DFT results

IrCu3Al8 in C2, no. 5 by GGA-PBEsol => formation energy -0.31 eV per atom
YGa2Al3N6 in Cm, no. 8 by GGA-PBE => electron effective mass 0.23 electron masses
Cd3MgS3Se in R3m by GGA-PBEsol => static dielectric constant 9.2
AgBiSeTe in R3m, no. 160, (11-20) biaxial strain, ε = +2.4% by CHGNet 0.3.0 (machine-learned potential) => energy relative to the unstrained cell 0.241 meV/atom, mean in-plane stress, positive in tension 0.030 GPa
MnFe2Pd4Ni5 in Pmm2, no. 25 by GGA-PBEsol => longest distance from Mn to its first shell of neighbours 2.760 Å
CdI2-type magnesium dibromide in P-3m1, no. 164, (0001) biaxial strain, ε = -0.5% by HSE06@PBE => calculated band gap 5.63 eV; vs experimental value: unstrained MgBr2 (P-3m1): band gap 8.2 eV
tin(II) oxide in F-43m, no. 216 by SevenNet-0 (machine-learned potential) (remark: doubtful: it includes the strain energy of another functional's geometry) => formation energy -0.88 eV per atom; vs experimental value: SnO (P4/nmm): formation enthalpy -280.7 kJ/mol (298 K)
Ga4AlP2As3 in R3m, no. 160, (0001) biaxial strain, ε∥ = -2.25%, ε⊥ = 0 by GGA-PBEsol => mean distance to the nearest neighbour 2.363 Å, shortest distance from Ga to its first shell of neighbours 2.334 Å, longest distance from Ga to its first shell of neighbours 2.431 Å
HfO2 in Pca21 by GGA-PBEsol => lattice constant a 5.231 Å, lattice constant b 5.026 Å, lattice constant c 5.046 Å, density 10.54 g/cm³, mean distance to the nearest neighbour 2.068 Å, shortest distance from Hf to another atom 2.040 Å; vs experimental value: HfO2 (tetragonal, P42/nmc): density 10.01 g/cm³ (high-temperature phase)
NiRuCl6 in C2, no. 5 by r²SCAN => density of states within about 0.2 eV of the Fermi level 0.282 states/eV per atom, largest spin moment on one atom 1.482 μB
cooperite (platinous sulfide) by GGA-PBEsol => lattice constant a 3.474 Å, lattice constant c 6.068 Å, density 10.30 g/cm³, mean distance to the nearest neighbour 2.306 Å; vs experimental value: a = 3.47, c = 6.1 Å (cooperite), density 10.1 g/cm³
NbW2S6, sheet, -2.4% uniaxial strain along a shortest lattice vector by GGA-PBE => work function 5.79 eV
In5GaP6 in Pm, no. 6, -4.5% strain applied along the [010] axis by PET-OMat-S+D3(BJ) (machine-learned potential) => energy relative to the unstrained cell 14.75 meV/atom, uniaxial stress, positive in tension -4.392 GPa
theta-aluminum(III) oxide in C2/m, no. 12 by GGA-PBE => lattice constant a 11.94 Å, lattice constant b 2.941 Å, lattice constant c 5.671 Å, density 3.507 g/cm³, mean distance to the nearest neighbour 1.803 Å, β of the conventional cell 104.0 °; vs experimental value: a = 11.795, b = 2.91, c = 5.621 Å (powder, diffraction structure refinement, on the paper's own axes), density 3.69 g/cm³ (θ)
NbMoSe2Te2 in P-6m2, no. 187, (0001) biaxial strain, ε∥ = +2%, ε⊥ = 0 by rev-vdW-DF2 (remark: doubtful) => energy relative to the unstrained cell 9.148 meV/atom
cubic SnTiO3 in Pm-3m, no. 221 by GGA-PBEsol (remark: doubtful) => electron effective mass 0.63 electron masses
Ge4SSe2Te in Pm, +0.75% uniaxial strain along [100] by DFT-LDA => calculated band gap 0.70 eV
Sc2LuAlO6 in P-6m2, no. 187 by r²SCAN => volume 11.9 Å³ per atom
ordered Ga1.5Al0.5O3 in R3, no. 146, (0001) biaxial strain, ε = +0.8% by PET-OMAD-S (machine-learned potential) => volume 9.5 Å³ per atom
ScAlTe2H2 in Pmm2, no. 25, at a pressure of 16 GPa by GGA-PBE => calculated band gap 0.00 eV
ordered W0.5Mo0.5O3 in P2_1, no. 4, uniaxial strain ∥ [010]: -2.25%, transverse dimensions constant by GGA-PBEsol => electron effective mass 0.61 electron masses
L12 Pt3Fe in Pm-3m, no. 221 by GGA-PBE (remark: not the ground state) => density of states within about 0.2 eV of the Fermi level 1.087 states/eV per atom, mean Fermi velocity 3.069 10⁵ m/s, spin polarisation near the Fermi level -38.87 %, largest spin moment on one atom 3.170 μB, shear modulus (Hill average) 87.88 GPa, Young's modulus (Hill average) 234.0 GPa; vs experimental value: ordered moment 3.3 μB (Cu3Au type, for Fe, 0 K, saturation moment)
MgCo2Sn2S2 in C2/m, no. 12, (001) biaxial strain, ε = -3% by PET-OMat-S (machine-learned potential) => energy relative to the unstrained cell 11.01 meV/atom, mean in-plane stress, positive in tension -3.583 GPa
ordered InSe0.5S0.5 in Pm, no. 6, -2% strain applied along the [100] axis by PBE+D3(BJ) => lowest optical phonon at the zone centre (negative if imaginary) 39.99 cm⁻¹
MoRh in R-3m, no. 166, (0001) biaxial strain, ε = +1% by PET-OMAD-S (machine-learned potential) => lowest optical phonon at the zone centre (negative if imaginary) 110.1 cm⁻¹
Li5SbO5 in C2/m by DFT-LDA => hole mass (harmonic mean over directions) 1.429 m_e
ordered In0.5Ga0.5S in P4/mmm, no. 123 by SevenNet-l3i5 (machine-learned potential) => formation energy -0.41 eV per atom
γ-InSe in R3m, +1% uniaxial strain along [0001] by PBE+D3(BJ) => lattice constant a 4.031 Å, lattice constant c 25.15 Å, density 5.454 g/cm³, mean distance to the nearest neighbour 2.661 Å, shortest distance from Se to its first shell of neighbours 2.660 Å, longest distance from Se to its first shell of neighbours 2.661 Å; vs experimental value: unstrained InSe (rhombohedral, R3m): density 5.59 g/cm³; unstrained InSe (γ, R3m): a = 4.001 Å (single crystal)
LuYAl2O6 in P-3m1 by r²SCAN => formation energy -3.64 eV per atom
SnGe5C2 in P3m1 by r2SCAN+rVV10 => volume 19.7 Å³ per atom
delta-MoN in P63mc by PW91 => density of states within about 0.4 eV of the Fermi level 0.407 states/eV per atom
calcium metal in Im-3m, no. 229 by PET-OMAD-S (machine-learned potential) => volume 40.1 Å³ per atom; vs experimental value: Ca (Fm-3m): volume 43.34 Å³/atom (diffraction)